Ti₂TaHfO₈ (Pmmm) by PET-OMat-S (machine-learned potential) => bulk elastic modulus 209 GPa
Ni₂LaSi₃ (P6/mmm), (0001) biaxial strain, ε = +2.4% by LAK => density of states within about 0.2 eV of the Fermi energy 0.468 states/eV per atom
HgCd₂S₂Se (P3m1) by PET-OMAD-S (machine-learned potential) => elastic modulus C44 13.13 GPa, Hill-averaged Poisson ratio 0.376, aggregate compressional wave velocity V_P 3.557 km/s, polycrystalline shear wave velocity 1.587 km/s, elastic-constant Debye temperature T_D 179.8 K
PbSnO₃ (lead metastannate) (Pm3̄m), fixed BaSnO₃ cell by HSE06@PBE => calculated bandgap 2.11 eV [measured: unstrained PbSnO3 (Fd-3m): band gap = 2.8 eV (powder, UV-vis diffuse reflectance)]
Al4AsP3 (P-43m), on the lattice of Ga4AsP3 by PBE0@PBE => calculated bandgap 2.61 eV
SnHfSr₂O₆ (P4/mmm), under 10 GPa pressure by PBE0@PBE => calculated bandgap 5.89 eV
AlScN₂ (P4/mmm), (100) biaxial strain, ε = +3% by GW (G0W0 from PBE) => calculated bandgap 1.63 eV
CdMgS₂ (R3m), (0001) biaxial strain, ε = +1% by HSE06@PBE => calculated bandgap 2.88 eV
SnS (tin monosulfide), sheet by DFT (r2SCAN) (remark: doubtful: it relaxed to a cell whose proportions differ from the given one's by over 8%) => minimum optical phonon frequency ω_min at the Γ point (imaginary modes negative) 62.97 cm⁻¹
pyrite-type zinc diselenide by r2SCAN+D3(BJ) (remark: doubtful: it includes the strain energy of another functional's geometry) => formation energy per atom -0.44 eV atom⁻¹
TaPb₂FeSe₆ (Fm3̄m) by DFT-PBE (remark: doubtful) => calculated bandgap 0.00 eV
WRh3 (P63/mmc) by DFT-PBE => mean atomic volume 14.4 Å^3/atom [measured: volume = 14.00 Å³/atom (diffraction)]
10H-silicon carbide (P3m1), ε_[11̄00] = +2%, uniaxial by DFT-PBE => mean atomic volume 10.6 Å^3/atom [measured: unstrained SiC (P3m1): volume = 10.34 Å³/atom (diffraction)]
InBN₂ (R3m) by DFT-PBE => minimum optical phonon frequency ω_min at the Γ point (imaginary modes negative) 105.3 cm⁻¹
β-silicon nitride (P6₃/m), P63/m symmetry prior to optimization by vdW-DF-cx (remark: doubtful: it includes the strain energy of another functional's geometry) => formation energy per atom -1.35 eV atom⁻¹ [measured: formation enthalpy = -828 kJ/mol (powder, 298.15 K, fluorine combustion calorimetry)]
WTe₂ (tungsten ditelluride) (Pa3̄) by rVV10 => density of states within about 0.4 eV of the Fermi energy 1.348 states/eV per atom, VRH shear modulus G 43.54 GPa, E_VRH 113.2 GPa, ΔE relative to Pmn21 476.0 meV per atom, Hill-averaged Poisson ratio 0.300, aggregate compressional wave velocity V_P 4.030 km/s [measured: WTe2 (Pmn21): Young's modulus = 149.1 GPa (monolayer)]
cubic PbHfO3 (Pm-3m) by DFT-PBE (remark: without LO-TO splitting) => highest Γ-point phonon frequency 546 cm⁻¹
LiCS2 (P21/c) by SevenNet-0 (machine-learned potential) => formation energy per atom -0.37 eV atom⁻¹
PdNi7Ge4Si4 (Pm), +0.75% biaxial strain in the (001) plane by DFT-PBE => density of states within about 0.4 eV of the Fermi energy 0.326 states/eV per atom, strain energy 0.808 meV per atom, mean biaxial stress (tension positive) 1.319 GPa
W₂CuCdO₈ (P2) by DFT-PBE => spin polarization near the Fermi level -72.89 %
Pb₂AuZr (P4/nmm) by DFT-PBEsol => mean atomic volume 22.8 Å^3/atom
cubic perovskite lead titanate by DFT-PBE => minimum optical phonon frequency ω_min at the Γ point (imaginary modes negative) -178.3 cm⁻¹
CoFeCs₆O₅ (Cm) by PBE+U => unit-cell parameter a 7.538 angstrom, length of lattice vector b 12.53 angstrom, length of lattice vector c 7.446 angstrom, cell angle beta (conventional cell) 96.40 deg
Ga₂PAs (P3m1) by WC => mean atomic volume 21.8 Å^3/atom